zinc-blende gallium arsenide, (110)-oriented surface, film thickness 8.1 Å by DFT-LDA => ionization energy 5.12 eV; vs measured: ionisation energy 5.47 eV ((110) face)
Janus SnSSe (P3m1), sheet, 3 layers by PBEsol+D3 => cleavage energy 0.37 J/m2
NiCoSi<sub>2</sub> (Pmn2<sub>1</sub>, orthorhombic), (010)-oriented surface, film thickness 10.4 Å by GGA-PBEsol => density of states within about 0.2 eV of the Fermi level 0.715 states/eV per atom
GaAlN2 (Pmc21), Fe substituting for Ga, 1 in 8 by GGA-PBEsol => net spin moment of the cell 5 μB, largest spin moment on one atom 3.658 μB
CoFe<sub>2</sub> (Fmmm, orthorhombic), (010)-oriented surface, film thickness 7.9 Å by PET-OMat-S (machine-learned potential) => surface energy 2.39 J/m2
NiLaSi<sub>2</sub> (Cmcm, orthorhombic), (001)-oriented surface, film thickness 8.2 Å by WC (remark: doubtful: it includes the strain energy of another functional's geometry) => surface energy 1.48 J/m2
Fe2CoNi (P4/mmm), (110) surface, 6.2 Å film by GGA-PBE => mean distance to the nearest neighbour 2.412 Å, distance between the film's outermost nuclei 4.183 Å, shortest distance between two atoms 2.357 Å
CuPt-ordered Ga<sub>2</sub>AsSb, (11-20)-oriented surface, film thickness 8.5 Å by RPBE (remark: doubtful: it includes the strain energy of another functional's geometry) => surface energy 0.33 J/m2